Computed values

intermetallic Sc$_{2}$Ga$_{3}$ in Immm ((100) plane strained biaxially by +1.5%) was studied in DFT-r2SCAN, where its cell length a equals 3.854 Å, its cell length b equals 5.792 Å, its lattice constant c equals 8.549 Å, its volumetric mass density equals 5.205 g/cm3, its avg. NN distance r$_{NN}$ equals 2.674 Å and its minimum distance from Ga to its nearest neighbors equals 2.480 Å. CGe$_{6}$PbSi$_{6}$ in Cm ((001) plane strained biaxially by -1%) was studied in DFT-PBEsol, where its calculated band-gap energy equals 0.0 eV. Within MS0, SSn$_{7}$Te$_{6}$ in C2/m is found to have a calculated band-gap energy of 0.0 eV. Within r²SCAN+D3(BJ), Tl2O in R-3m (-0.75% uniaxial strain along [11-20]) is found to have an atomic volume of 23 A^3/atom. Experiment gives unstrained Tl2O (R-3m) a volume of 22.51 Å³/atom (diffraction). BiMn$_{2}$Sb in R$\bar{3}$m was studied in rSCAN, where its magnetic moment per atom equals 2.0 μ_B/atom. MgLaNi$_{2}$P$_{2}$ (magnesium lanthanum nickel phosphide) in P$\bar{3}$m1 was studied in HSE12s, where its atomic volume equals 16 A^3/atom. Li2Al2SeS3 in Amm2 (P1 order with 50% unlike pairs) was studied in BLYP, where its calculated band-gap energy equals 0.8 eV. Within DFT (LDA), WSe$_{2}$ (tungsten diselenide) in P$\bar{6}$m2 is found to have a hole effective mass (harmonic mean over directions) of 0.879 m₀. In experiments on WSe2 (2H (Bernal-stacked) bilayer, P63/mmc), the hole mass is 0.38 m_e (few layers, 2 layers, scanning SET compressibility). alpha-AuTi (uniaxially strained by +1.6% along [001]) was studied in SCAN, where its electronic density of states near the Fermi level (within about 0.2 eV) equals 0.495 states/eV per atom, its average electron speed at the Fermi level equals 4.258 10⁵ m/s, its strain energy E$_{s}$ equals 2.227 meV/atom and its uniaxial stress (tension positive) equals 2.463 GPa. Within r²SCAN+D3(BJ), Sb8Se9 in R-3m (+2% biaxial strain in the (0001) plane) is found to have a cell length a of 4.139 Å, a lattice constant c of 96.06 Å, a volumetric mass density of 5.890 g/cm3, an avg. NN distance r$_{NN}$ of 2.854 Å, a minimum distance from Se to its nearest neighbors of 2.807 Å and a longest Se–X distance (X = first-shell neighbor) of 3.016 Å. intermetallic Pd$_{3}$Al in Pm$\bar{3}$m was studied in DFT-PBEsol, where its C44 equals 96.41 GPa, its Poisson's ratio (Hill) equals 0.350, its longitudinal sound velocity v$_{l}$ (polycrystalline) equals 5.236 km/s, its transverse elastic wave velocity in the polycrystal equals 2.512 km/s and its Debye temperature Θ$_{D}$ from the average sound velocity equals 346.8 K. Within SOGGA11, Al$_{2}$AsGa$_{3}$P$_{4}$ in R3m is found to have an E$_{form}$ of -0.5 eV/atom. Within DFT (LDA), MoNbS4 in Amm2 (remark: doubtful: it includes the strain energy of another functional's geometry) is found to have an E − E(Pmmn ordering) of 4.175 meV/atom. Within DFT-PBEsol, C$_{2}$PbSeZr$_{4}$ in P$\bar{6}$m2 is found to have a C33 of 255.8 GPa, a C44 of 99.07 GPa, a Poisson's ratio (Hill) of 0.232, a longitudinal sound velocity v$_{l}$ (polycrystalline) of 5.658 km/s, a transverse elastic wave velocity in the polycrystal of 3.341 km/s and a Debye temperature Θ$_{D}$ from the average sound velocity of 427.9 K. ilmenite-type lithium niobate in R$\bar{3}$ (uniaxially strained by +2.25% along [1$\bar{1}$00]) was studied in DFT-PBEsol (remark: doubtful), where its CBM effective mass equals 2.34 m₀. SrCu$_{2}$O$_{4}$ (strontium copper oxide) in I4$_{1}$/a was studied in DFT-r2SCAN, where its E$_{form}$ equals -1.5 eV/atom. Within MACE-MPA-0 (machine-learned potential), La3Co2O7 in I4/mmm is found to have a C44 of 60.95 GPa, a Poisson's ratio (Hill) of 0.320, a longitudinal sound velocity v$_{l}$ (polycrystalline) of 5.409 km/s, a transverse elastic wave velocity in the polycrystal of 2.786 km/s and a Debye temperature Θ$_{D}$ from the average sound velocity of 396.3 K. Within DFT-r2SCAN, ZrPdSi$_{3}$ (zirconium palladium silicide) in P2/m is found to have an atomic volume of 17 A^3/atom. Pd2AuTe6 in P-31m (P-31m order with 33% unlike pairs) was studied in OFR2 (remark: doubtful: it includes the strain energy of another functional's geometry), where its E$_{form}$ equals -0.3 eV/atom. Within PET-OMAD-S (machine-learned potential), Pb3CGe2 in Imm2 (at 6 GPa) is found to have an atomic volume of 24 A^3/atom. Within DFT (LDA), SbB3N4 in Cm (on the lattice of AlB3N4) is found to have a calculated band-gap energy of 0.3 eV. Y$_{4}$HfZr$_{3}$O$_{14}$ (yttrium hafnium zirconium oxide) in R$\bar{3}$m ((0001) plane strained biaxially by +1.5%) was studied in DFT-PBEsol, where its atomic volume equals 13 A^3/atom. Ag$_{2}$TlNbO$_{4}$ (silver thallium niobium oxide) in I$\bar{4}$2m (cell parameters taken from Na$_{2}$TlNbO$_{4}$) was studied in GW (G0W0 from PBEsol), where its calculated band-gap energy equals 3.1 eV. intermetallic Al$_{5}$PtCo$_{2}$ in I4/mmm was studied in optPBE-vdW, where its bulk modulus K equals 142 GPa. Within DFT (LDA), Sn (tin) in Cmcm ((001) plane strained biaxially by -1.5%) is found to have an electronic density of states near the Fermi level (within about 0.4 eV) of 0.100 states/eV per atom. Ca3GeO5 in P-43m (-1.5% biaxial strain in the (001) plane) was studied in HSEsol, where its calculated smallest direct gap equals 4.058 eV. Within PET-MAD-S 1.6 (machine-learned potential), CuAl2S3I in Cm (+1.5% uniaxial strain along [100]) is found to have a strain energy E$_{s}$ of 1.172 meV/atom and a uniaxial stress (tension positive) of 1.138 GPa. AgCuAl2S4 in I-42m (+1% biaxial strain in the (001) plane) was studied in DFT-HSE06, where its CBM effective mass equals 0.25 m₀. CsCoS$_{2}$ (cesium cobalt sulfide) in Immm ((100) plane strained biaxially by -2.25%) was studied in PBEsol+DMFT, where its maximum long-time d-shell magnetic moment in the paramagnetic phase equals 0.665 Bohr magnetons, its largest equal-time local magnetic moment of any d shell equals 1.660 Bohr magnetons and its quasiparticle mass enhancement equals 1.654. bcc iron in Im$\bar{3}$m was studied in DFT-PBEsol, where its Debye temperature Θ$_{D}$ from the average sound velocity equals 525.2 K. Measurements on it find a Debye temperature of 467 K (bulk Fe, approximate value). Al$_{2}$GeIn$_{2}$MgSe$_{8}$ in Cm was studied in MACE-MPA-0 (machine-learned potential), where its lowest zone-centre optic mode frequency (negative when imaginary) equals 25.89 cm^-1. CuGaO$_{6}$Si$_{2}$ in R3 (P = 10 GPa) was studied in DFT-HSE06, where its calculated smallest direct gap equals 3.137 eV.